Simulation summary

crystal & space group & system & experiment & theory & remark & highest Γ-point phonon frequency [1/cm] \\
\hline
Ruddlesden-Popper Ba2PbO4 & - & - & - & DFT (PBEsol) & without LO-TO splitting & 557 \\
cubic Sn3SiC4 & P-43m & - & - & SevenNet-l3i5 (machine-learned potential) & without LO-TO splitting & 660 \\
GeSb2SeTe3 & - & 2D slab, strained +1% along both in-plane axes & - & PET-OMAD-S (machine-learned potential) & without LO-TO splitting & 178 \\
tetragonal Ga2AlAs3 & I-4m2 & - & - & DFT-LDA & without LO-TO splitting & 381 \\
rhombohedral BiAsSeTe2 & R3m & same cell size and shape as BiSbSeTe2 & - & PBE+D3(BJ) & without LO-TO splitting & 179 \\
tetragonal KLaZr2O6 & P4/mmm & - & - & DFT (PBE) & without LO-TO splitting & 733 \\
tetragonal Pb2ScTaO6 & P4/mmm & - & Pb2ScTaO6 (Fm-3m): highest zone-centre phonon = 823 cm⁻¹ (single crystal, Raman scattering) & SevenNet-0 (machine-learned potential) & without LO-TO splitting & 735 \\
hexagonal TaMoS4 & P-6m2 & (0001) biaxial strain, ε∥ = +1%, ε⊥ = 0 & - & PBE+D3(BJ) & without LO-TO splitting & 441 \\